With r²SCAN, we obtain for Pd2In3 (P-3m1) an a-axis lattice constant of 4.562 angstrom and a c of 5.536 angstrom. Experiment gives it a = 4.52, c = 5.49 Å (D5_13).
With r2SCANh, we obtain for EuPO4 (P21/c) a V/N of 11.8 Å3/atom. In the lab, it shows a volume of 11.73 Å³/atom (diffraction).
With r2SCAN with spin-orbit coupling, by independent particles and with the shift to HSE06's gap, at long wavelengths, we obtain for BIBO (bismuth triborate) (on the r2SCAN structure) a real part of the refractive index of 1.82 and a birefringence of 0.130. Experiment gives it a refractive index of 1.7854 (single crystal, middle principal value).
Calculations on tetragonal ScAu₂ (I4/mmm) with PBE0 yield an E_form of -0.85 eV/atom. Measurements on it find a formation enthalpy of -250.2 kJ/mol (high-temperature direct synthesis calorimetry).
Calculations on diamond (carbon) (on the r2SCAN structure) with HISS yield a calculated E_gap of 6.02 eV. Experimentally, C (Fd-3m) has a band gap of 5.5 eV (diamond, 298 K).
Calculations on trippkeite copper(II) metaarsenite with vdW-DF2 yield an incompressibility of 25 GPa.
Calculations on Cu3Au-type ScPt₃ with PET-OMATPES (a learned potential that was trained on r2SCAN), at its own relaxed structure and not DFT's yield an E_form of -1.12 eV/atom. When it is measured, the formation enthalpy is -380 kJ/mol.
Calculations on bismuthinite (bismuth sulfide) (Pnma) with r2SCAN, corrected for spin-orbit coupling yield an E_form of -0.30 eV/atom. Measurements on it find a formation enthalpy of -143 kJ/mol, or -0.296 eV/atom (298 K).
Calculations on BaCuSF (P4/nmm) with GGA-PBEsol yield an a-axis lattice constant of 4.037 angstrom and a c of 8.955 angstrom. Experimentally, it has a = 4.123, c = 9.033 Å.
With r2SCAN0, we obtain for vysotskite (palladium sulfide) an a-axis lattice constant of 6.437 angstrom and a c of 6.604 angstrom. In experiments on it, a = 6.44, c = 6.64 Å (PdS type).
With optB88-vdW, we obtain for orthorhombic Fe₃Al₂Si₄ (Cmcm) an E_form of -0.36 eV/atom.
Calculations on tetragonal zirconia with r2SCAN+rVV10 yield a calculated smallest valence-to-conduction band separation at the same k-point of 4.71 eV. When ZrO2 (tetragonal, P42/nmc) is measured, the smallest direct gap is 5.87 eV (film, nanostructure, 5 nm layers in Al2O3 nanolaminate, Al2O3 absorption subtracted, optical transmission and reflection).